First-principles data

| crystal | symmetry | system | lab value | functional | result |
|---|---|---|---|---|---|
| NiMoO4 | Cmcm | - | NiMoO4 (C2/m): smallest direct gap 2.99 eV (single crystal, 295 K, optical absorption), band gap 2.0 eV | GW (G0W0 from r²SCAN) | calculated direct gap Eg^dir 4.13 eV; calculated band gap including spin-orbit coupling 4.10 eV; quasi-particle pole strength at the valence band top 0.67; Z_CBM 0.69 |
| CaNiRu | Imma | 99Ru Mössbauer spectroscopy | - | r2SCAN | isomeric shift of ruthenium referred to Ru metal 0.20 mm/s; Ru quadrupole interaction eQV_zz 0.82 mm/s; EFG tensor eigenvalue Vzz for Ru 10.6 ×10²¹ V/m²; Ru-site field-gradient asymmetry parameter 0.16 |